formula & symmetry & system & functional & remark & result & measured \\
\hline
AlNi$_2$Cu$_5$ & C2/m & - & MGGAC & - & average DOS within approximately ±0.2 eV of the Fermi level 0.375 states/eV per atom & - \\
HfTaC2 & R-3m & - & SCAN & - & average DOS within approximately ±0.2 eV of the Fermi level 0.271 states/eV per atom; average Fermi velocity 7.741 10⁵ m/s & - \\
Pd$_3$Al & Fm$\bar{3}$m & - & r²SCAN & - & lattice parameter a 6.164 Å; ρ 9.819 g cm⁻³; average nearest-neighbor distance ⟨d$_{NN}$⟩ 2.669 Å & - \\
HfRh$_3$B & Pm$\bar{3}$m & - & r2SCAN+rVV10 & - & V/N 13.7 Å3/atom & - \\
WSn$_2$PtS$_8$ & P2/m & - & HSE06 & doubtful: it includes the strain energy of another functional's geometry & formation enthalpy -0.33 eV per atom & - \\
cesium manganese tribromide & P6$_3$/mmc & - & HSE06 & not the ground state & CBM effective mass 1.08 m₀ & - \\
bismuth triselenide & P$\bar{3}$m1 & - & r2SCAN+D3(BJ) & - & compression modulus 33 GPa & Bi2Se3 (rhombohedral tetradymite, R-3m): bulk modulus 53 GPa (300 K, high-pressure powder XRD) \\
Na$_2$InBO$_4$ & I$\bar{4}$ & - & LDA & - & formation enthalpy -2.10 eV per atom & - \\
FeWSe4 & P2/c & - & PET-OMat-S (machine-learned potential) & - & formation enthalpy -0.19 eV per atom & - \\
Y$_3$FeGa$_5$ & P$\bar{6}$2m & - & GGA-PBEsol & - & compression modulus 87 GPa & - \\
ThBi & R-3m & - & GGA-PBEsol & - & lattice parameter a 3.627 Å; c-axis length 15.75 Å; ρ 12.24 g cm⁻³; average nearest-neighbor distance ⟨d$_{NN}$⟩ 3.358 Å; shortest Bi nearest-neighbour distance 3.358 Å; longest Bi–neighbour distance in the first coordination sphere 3.627 Å & - \\
Ba$_7$ScBi$_2$O$_2$ & I4/mmm & - & r²SCAN & - & formation enthalpy -1.32 eV per atom & - \\
CaScS$_2$ & R$\bar{3}$m & - & PET-OMAD-S (machine-learned potential) & - & stiffness matrix element C44 68.21 GPa; ν (Hill average) 0.245; speed of sound (longitudinal, polycrystalline) 6.819 km/s; v$_t$ (polycrystal) 3.963 km/s; Debye temperature from elastic wave velocities 489.2 K & - \\
Hf$_2$Zr$_2$Al$_3$ & P6/mmm & -1% (0001) biaxial strain & GGA-PBEsol & - & average DOS within approximately ±0.2 eV of the Fermi level 0.543 states/eV per atom; ΔE vs. the undeformed cell 3.062 meV atom⁻¹; direction-averaged in-plane stress σ$_{ip}$ (positive for tension) -2.525 GPa & - \\
NbPtS$_2$Se$_2$ & Pm & - & rev-vdW-DF2 & - & V/N 20.4 Å3/atom & - \\
Pt$_2$Cu$_2$Mn & R$\bar{3}$m & in the unit cell of Pt$_2$Cu$_2$Al & GGA-PBEsol & - & stiffness matrix element C13 126.0 GPa; stiffness matrix element C33 306.7 GPa; stiffness matrix element C44 61.48 GPa; maximum atom-resolved spin moment 3.316 μ_B; ν (Hill average) 0.322; speed of sound (longitudinal, polycrystalline) 4.434 km/s & - \\